First-principles data

With optB88-vdW, we obtain for PtNiAl3 (P3m1) (-1.5% biaxial strain in the (11-20) plane) a computed bandgap energy of 0.00 eV.

With TASK, we obtain for TiGeO4 (Cmmm) a computed bandgap energy of 2.08 eV.

Calculations on rhombohedral SnPbLa<sub>2</sub>O<sub>6</sub> (R-3) with DFT-HSE06 yield a computed bandgap energy of 3.40 eV.

With DFT-r2SCAN, we obtain for tetragonal Cu<sub>4</sub>Nb<sub>2</sub>TiTa (P4mm) (at 16 GPa) a computed bandgap energy of 0.00 eV.

With HSE06@PBE, we obtain for tetragonal Li<sub>6</sub>O<sub>2</sub>ClBr (P4/mmm) (+2% biaxial strain in the (001) plane, other dimensions held) a computed bandgap energy of 6.08 eV.

Measurements on unstrained InF3 (R-3c) find a band gap of 8.2 eV. With GW (G0W0@PBE), we obtain for cubic InF<sub>3</sub> (Pm-3m) (-1% biaxial strain in the (110) plane) a computed bandgap energy of 7.24 eV.

Calculations on tetragonal Cd<sub>4</sub>HgS<sub>4</sub>Se (I-4m2) with DFT (LDA) yield a computed bandgap energy of 0.43 eV.

Calculations on trigonal NbHf<sub>2</sub> (P-3m1) (at 1 GPa) with PW91 yield a computed bandgap energy of 0.00 eV.

Experiment gives unstrained PbO (tetragonal alpha-PbO, P4/nmm) a band gap of 1.9 eV (optical measurement). With rev-vdW-DF2, we obtain for alpha-PbO (+0.75% biaxial strain in the (001) plane) a computed bandgap energy of 1.35 eV.

With LAK, we obtain for orthorhombic Nb<sub>3</sub>TaC<sub>2</sub>N<sub>2</sub> (Pmm2) a computed bandgap energy of 0.00 eV.

With B3LYP, we obtain for hexagonal NiRbCl<sub>3</sub> (P6<sub>3</sub>/mmc) (-1.5% biaxial strain in the (0001) plane) a computed bandgap energy of 3.98 eV.

Calculations on monoclinic Sn<sub>2</sub>Cd<sub>3</sub>Pt<sub>3</sub> (Pm) (+1% uniaxial strain along [001]) with DFT-PBEsol yield a computed bandgap energy of 0.00 eV.

With DFT-PBEsol, we obtain for Al4PAs3 (Amm2) (+1.5% biaxial strain in the (001) plane) a computed bandgap energy of 1.14 eV.

With DFT (LDA), we obtain for a freestanding sheet of BiSbS<sub>3</sub> (+1.5% biaxial strain in its plane) a computed bandgap energy of 0.60 eV.

When HfO2 (phase not stated) is measured, the band gap is 5.8 eV. With HSE06@PBE, we obtain for HfO2 (Pbca) a computed bandgap energy of 5.81 eV.

Calculations on monoclinic MgSb<sub>2</sub> (P2<sub>1</sub>/m) with LAK yield a computed bandgap energy of 0.00 eV.